Compound & Symmetry & Case & observed & Method & Result \\
\hline
Hf$_{3}$SnO$_{8}$ & P$\bar{3}$m1 & - & - & r²SCAN+rVV10 & theoretical energy gap 2.7 eV \\
AlNbAs$_{2}$Cl$_{2}$ & P2/m & - & - & PBE+D3(BJ) & cell length a 6.080 Å; lattice parameter b 3.011 Å; unit-cell edge length c 6.649 Å; crystal density 4.690 g cm⁻³; ⟨d$_{NN}$⟩ 2.533 Å; lattice angle β of the conventional cell 97.81 degrees \\
Li$_{2}$Sn$_{2}$C$_{3}$ & R3m & under biaxial strain of +0.8% in the (0001) plane & - & DFT (PBEsol) & density of electronic states g(E) within roughly 0.2 eV on either side of the Fermi level 0.338 states/eV per atom; strain energy per atom 0.987 meV per atom; average in-plane stress (tensile positive) 1.587 GPa \\
LaFeSi & P4/nmm & uniaxial strain ∥ [001]: -3% & - & r2SCAN meta-GGA & theoretical energy gap 0.0 eV \\
PbSn & F222 & - & - & PBE+D3(BJ) & density of electronic states g(E) within roughly 0.2 eV on either side of the Fermi level 0.539 states/eV per atom \\
MnS$_{2}$ & Fd$\bar{3}$m & without spin polarization & MnS2 (Pa-3): band gap = 2.0 eV (approximate value quoted from Zhou et al.) & DFT (PBEsol) & theoretical energy gap 0.0 eV \\
marcasite-type FeSe$_{2}$ & Pnnm & - & volume = 16.51 Å³/atom (148 K, diffraction) & DFT (PBE) & volume per atom 17 Å³/atom \\
YSc2In2N5 & Imm2 & +1% uniaxial strain along [100] & - & r2SCAN meta-GGA & m$_{e}$* 0.32 mₑ \\